We ran DFT-PBE on a two-dimensional structure of GeSnS4 and found that its electron affinity (EA) is 5.46 eV.
We ran DFT (r2SCAN) on monoclinic Al3V3N8 (Pm) (remark: doubtful: it includes the strain energy of another functional's geometry) and found that its heat of formation is -1.00 eV per atom.
When fluorite-type PtSn2 (Fm-3m) is calculated with DFT-PBE, the atomic volume is 23.9 Å^3/atom. Experiment gives it a volume of 22.19 Å³/atom (diffraction).
When orthorhombic GaVO4 (Cmmm) is calculated with DFT (r2SCAN), the heat of formation is -2.24 eV per atom.